DFT results

Q: What does PBEsol give for rubidium cadmium chloride in P6₃/mmc (+1.5% (101̄0) biaxial strain, out-of-plane dimension fixed) (remark: without LO-TO splitting)?
A: The highest-frequency Γ mode without LO–TO splitting is 252 cm⁻¹.

Task: estimate the LDA result for NbIrAl₂ in P4/mmm (remark: without LO-TO splitting).
Answer: highest-frequency Γ mode without LO–TO splitting 410 cm⁻¹

Task: estimate the PET-OMat-S (machine-learned potential) result for YSc₂Au₃ in P4/mmm (remark: without LO-TO splitting).
Answer: highest-frequency Γ mode without LO–TO splitting 205 cm⁻¹

Task: estimate the r2SCAN result for RbKMgH₄ in I4mm (remark: without LO-TO splitting).
Answer: highest-frequency Γ mode without LO–TO splitting 1105 cm⁻¹

Q: What does r2SCAN give for MoPt₂Co in P4/mmm (remark: doubtful: differences from other cells or methods may come from unequal k-meshes, smearings or other settings; without LO-TO splitting)?
A: The highest-frequency Γ mode without LO–TO splitting is 250 cm⁻¹.

Q: What does PBEsol+D3(BJ) give for AgZn₂InSe₄ in I4̄2m (remark: without LO-TO splitting)?
A: The highest-frequency Γ mode without LO–TO splitting is 236 cm⁻¹.

Q: What does r2SCAN give for Cu2ZnI4 in I-42m (+1% uniaxial strain along [100]) (remark: without LO-TO splitting)?
A: The highest-frequency Γ mode without LO–TO splitting is 171 cm⁻¹.

Q: What does r2SCAN give for MgAsPN₄ in Cc (remark: without LO-TO splitting)?
A: The highest-frequency Γ mode without LO–TO splitting is 1091 cm⁻¹.

Task: estimate the r2SCAN result for In₆N₃S₂O in C2/m (remark: without LO-TO splitting).
Answer: highest-frequency Γ mode without LO–TO splitting 360 cm⁻¹

Task: estimate the HSE06 result for BaAg₂S₂ in I4₁/amd (remark: without LO-TO splitting).
Answer: highest-frequency Γ mode without LO–TO splitting 332 cm⁻¹

Q: What does r2SCAN give for NaAgIn₂S₄ in I4̄ (remark: without LO-TO splitting)?
A: The highest-frequency Γ mode without LO–TO splitting is 329 cm⁻¹.

Task: estimate the MACE-MPA-0 (machine-learned potential) result for NbCr3 in Immm (on the lattice of VCr3) (remark: without LO-TO splitting).
Answer: highest-frequency Γ mode without LO–TO splitting 374 cm⁻¹

Q: What does r2SCAN+rVV10 give for TaV₂S₆ in R3̄ (remark: doubtful; without LO-TO splitting)?
A: The highest-frequency Γ mode without LO–TO splitting is 383 cm⁻¹.

Measurements on unstrained InAs (zincblende, F-43m) find a highest zone-centre phonon of 217.4 cm⁻¹ (300 K, polarized micro-Raman).
Task: estimate the GFN1-xTB (tight binding) result for B1 indium(III) arsenide (+2% (001) biaxial strain) (remark: without LO-TO splitting).
Answer: highest-frequency Γ mode without LO–TO splitting 211 cm⁻¹

Q: What does r2SCAN+D3(BJ) give for Cd₂Al₂S₂Se₃ in P3̄m1 (constrained to the Mg₂Al₂S₂Se₃ lattice) (remark: without LO-TO splitting)?
A: The highest-frequency Γ mode without LO–TO splitting is 592 cm⁻¹.

Task: estimate the r2SCAN result for La₃Ga₂ in I4/mmm (-1.5% (001) biaxial strain) (remark: without LO-TO splitting).
Answer: highest-frequency Γ mode without LO–TO splitting 130 cm⁻¹